{"formula": "LaScO3", "sg": "P3m1", "case": "lattice parameters set to LaYO3 values", "xc": "DFT-PBEsol", "lowest ω_opt(Γ) (< 0 if imaginary) [1/cm]": 115.8, "average ε_∞": 4.956, "mean long-wavelength refractive index": 2.226, "n_e − n_o": -0.043, "expt.": "LaScO3 (Pnma): refractive index 2.15 (film, ellipsometry at 400 nm)"}
{"formula": "K2TaVO6", "sg": "Fm-3m", "xc": "DFT-PBEsol", "computed band gap E_g [eV]": 0.69}
{"formula": "NaVS2", "sg": "C2/m", "xc": "DFT-PBEsol", "minimum distance from S to its nearest neighbors [Å]": 2.407, "maximum first-shell bond length around sulfur [Å]": 2.422}
{"formula": "beta-MnO2", "sg": "P42/mnm", "xc": "SevenNet-l3i5 (machine-learned potential)", "average volume per atom [A^3/atom]": 9.7, "expt.": "volume 9.25 Å³/atom (diffraction)"}
{"formula": "LaAlO3", "sg": "I4/mcm", "case": "+2% uniaxial strain along [001]", "xc": "TPSS", "computed band gap E_g [eV]": 3.28, "expt.": "unstrained LaAlO3 (perovskite, R-3c): band gap 5.6 eV"}
{"formula": "RuPt", "sg": "P4/mmm", "case": "-1.6% biaxial strain parallel to (001)", "xc": "DFT (r2SCAN)", "average volume per atom [A^3/atom]": 14.2}
{"formula": "BaSrZr2O6", "sg": "Amm2", "case": "-1.5% biaxial strain parallel to (001)", "xc": "HSE06@PBE", "computed E_g^dir [eV]": 5.418}
{"formula": "antiferroelectric orthorhombic PbHfO3", "case": "uniaxial strain ε = -0.5% along [010]", "xc": "DFT-PBE", "remark": "doubtful", "reciprocal of the direction-averaged inverse hole effective mass [m₀]": 0.719}
{"formula": "Hg3NiF8", "sg": "Cmcm", "xc": "DFT (r2SCAN)", "magnetic moment [μB per atom]": 0.00}
{"formula": "ZnHf2O5", "sg": "Cmcm", "xc": "SevenNet-l3i5 (machine-learned potential)", "remark": "without LO-TO splitting", "highest-frequency Γ mode without LO–TO splitting [1/cm]": 706}
{"formula": "SnGeSi2O8", "sg": "Immm", "case": "uniaxial strain ε = +2% along [100]", "xc": "rigid-ion Morse (force field)", "average volume per atom [A^3/atom]": 9.6}
{"formula": "Mg5Eu6C", "sg": "R-3c", "xc": "PBE+U", "enthalpy of formation [eV/atom]": 0.07}
{"formula": "AuAg12In3", "sg": "Pmmm", "xc": "PET-OMAD-S (machine-learned potential)", "average volume per atom [A^3/atom]": 17.4}
{"formula": "CuMn4AlSe8", "sg": "F-43m", "xc": "DFT-PBE", "crystallographic density D_x [g/cm3]": 5.232, "average nearest-neighbour interatomic distance [Å]": 2.459, "cell parameter a [Å]": 10.61, "average distance from the Mn site to its 6 nearest neighbors [Å]": 2.583}
{"formula": "Cs2Ga2SO3", "sg": "R-3m", "xc": "PW91", "average volume per atom [A^3/atom]": 22.9}
{"formula": "RuCo2Ni2Si10", "sg": "I4mm", "xc": "SevenNet-0 (machine-learned potential)", "elastic modulus C44 [GPa]": 25.73, "VRH Poisson's ratio": 0.447, "v_L (polycrystal) [km s⁻¹]": 5.871, "aggregate shear-wave velocity V_S [km s⁻¹]": 1.826, "Debye temperature derived from elastic moduli [K]": 259.9}
{"formula": "SnGeTe2", "sg": "C2/m", "case": "+0.75% biaxial strain parallel to (100)", "xc": "PET-MAD-S 1.6 (machine-learned potential)", "average volume per atom [A^3/atom]": 30.0}
{"formula": "Cu2InAlO4", "sg": "P-3m1", "case": "-0.8% biaxial strain parallel to (0001)", "xc": "DFT-PBEsol", "conduction-band effective mass [m₀]": 0.52}
{"formula": "KZn2Al2", "sg": "I4/mmm", "xc": "DFT-PBEsol", "enthalpy of formation [eV/atom]": 0.15}
{"formula": "Ba5CoCr4O14", "sg": "P-3m1", "xc": "PBE+U", "magnetic moment [μB per atom]": 0.38}
{"formula": "CaBe2As2", "sg": "P-3m1", "case": "uniaxial strain ε = +2% along [0001]", "xc": "GW (G0W0@PBEsol)", "computed E_g^dir [eV]": 2.068}
{"formula": "GaAlSb2", "sg": "P3m1", "case": "-4.5% biaxial strain in the (11-20) plane, other dimensions held", "xc": "PBE0", "computed band gap E_g [eV]": 1.31}
{"formula": "TaIr3O8", "sg": "Cmmm", "case": "uniaxial strain ε = -1.5% along [001]", "xc": "DFT-PBE", "average volume per atom [A^3/atom]": 11.3}
{"formula": "Ni3Ag2Cu3In4", "sg": "P3m1", "xc": "MACE-MPA-0 (machine-learned potential)", "elastic modulus C11 [GPa]": 133.2, "elastic modulus C12 [GPa]": 127.4, "elastic modulus C13 [GPa]": 66.50, "elastic modulus C33 [GPa]": 119.2, "elastic modulus C44 [GPa]": -46.51}
{"formula": "MgZnO2", "sg": "P3m1", "case": "+0.5% biaxial strain parallel to (0001)", "xc": "HSE06@PBE", "computed band gap E_g [eV]": 3.45, "expt.": "MgZnO2 (alloy, P63mc): band gap 4.5 eV (film)"}
{"formula": "Li", "sg": "Im-3m", "xc": "WC", "electronic density of states near the Fermi level (within about 0.2 eV) [states/eV per atom]": 0.477, "average v_F [10⁵ m/s]": 8.416}
{"formula": "Mo7Rh3", "sg": "P3m1", "xc": "PET-OMat-S (machine-learned potential)", "remark": "without LO-TO splitting", "highest-frequency Γ mode without LO–TO splitting [1/cm]": 251}
{"formula": "Ta3VN4O4", "sg": "Cm", "xc": "DFT (r2SCAN)", "computed band gap E_g [eV]": 1.66}
{"formula": "Ge2SSe", "sg": "Pm", "case": "+2% biaxial strain parallel to (001)", "xc": "DFT (LDA)", "average volume per atom [A^3/atom]": 21.1}
{"formula": "Cd3Pr", "sg": "R-3m", "case": "+1% biaxial strain parallel to (0001)", "xc": "PET-OMat-S (machine-learned potential)", "energy relative to the unstrained structure [meV atom⁻¹]": 1.269, "direction-averaged in-plane stress σ_ip (positive for tension) [GPa]": 0.820}
{"formula": "Zn2SeTe", "sg": "P1", "xc": "DFT (LDA)", "average volume per atom [A^3/atom]": 24.5}
{"formula": "TaNbO5", "sg": "Pm", "case": "uniaxial strain ε = +2% along [001]", "xc": "GW (G0W0@PBE)", "computed band gap E_g [eV]": 3.49}